Computed values

PBE gives LaFeCu4In (R-3m) a lattice parameter a of 5.080 Å and a cell parameter along the c axis of 31.16 Å.
optB88-vdW gives Pb₁₁Bi (Pmm2) (+1.6% [001] uniaxial strain, lateral dimensions fixed) (remark: doubtful) a density of states within about 0.4 eV of the Fermi energy of 0.531 states/eV per atom.
r2SCAN gives h-ScN (P63/mmc) a mean atomic volume of 13.5 Å^3/atom. Experiment gives ScN (Fm-3m) a volume of 11.39 Å³/atom (diffraction).
HSE06@PBE gives GeSn5N8 (Pm) (+3% shear strain between [001] and [010]) a calculated smallest valence-to-conduction band gap at the same k-point of 1.169 eV.
GW (G0W0@PBE) gives tetragonal potassium niobium oxide a calculated smallest valence-to-conduction band gap at the same k-point of 3.720 eV.
PBE+D3(BJ) predicts that W₃MoS₈ (P6̄m2) (-3% (0001) biaxial strain) has a (0001) out-of-plane strain of 1.028 %.
HSE06@PBE gives KCaCO3F (P-6m2) (+2% biaxial strain in the (0001) plane) a calculated energy gap of 6.12 eV.
PBE predicts that PbZn₃Se₂Te₂ (Pm) has a mean atomic volume of 29.3 Å^3/atom.
WC predicts that FeAg (R3̄m) (+1.6% (101̄0) biaxial strain) has a density of states within about 0.2 eV of the Fermi energy of 0.941 states/eV per atom, an average Fermi velocity of 3.797 10⁵ m/s, a spin polarisation near the Fermi level of -68.06 % and a largest local magnetic moment (spin contribution) of 2.907 μB.
r2SCAN gives InGeSbTe₄ (I4̄m2) (constrained to the GaGeSbTe₄ lattice) a density of states within about 0.2 eV of the Fermi energy of 0.314 states/eV per atom.
r2SCAN gives cadmium metastannate (R32) (constrained to the ZnSnO₃ lattice) a calculated energy gap of 1.68 eV. Experiment gives unstrained CdSnO3 (Pnma) an optical gap of 3.0 eV (at an unstated temperature).
HSE06 predicts that Zn₂GeHfO₆ (R3) (-0.8% (0001) biaxial strain) has a calculated energy gap of 4.70 eV.
r2SCAN predicts that Cs2NaAgF6 (Fm-3m) has a heat of formation of -2.33 eV/atom.
PBE predicts that hexagonal molybdenum(IV) telluride (+1.2% uniaxial deformation along [11̄00]) has a calculated energy gap of 0.70 eV. In experiments on unstrained MoTe2 (P63/mmc), the band gap is 1.0 eV (single crystal, resistivity versus temperature).
PBEsol gives InAlO3 (R3m) a Hill shear modulus of 88.55 GPa, a Young's modulus E in the Hill approximation of 231.0 GPa, an elastic tensor component C11 of 303.0 GPa, an elastic tensor component C12 of 156.5 GPa and an elastic tensor component C13 of 132.0 GPa.
SCAN gives Al3BP4 (R3m) an electron effective mass m* of 0.36 m_0.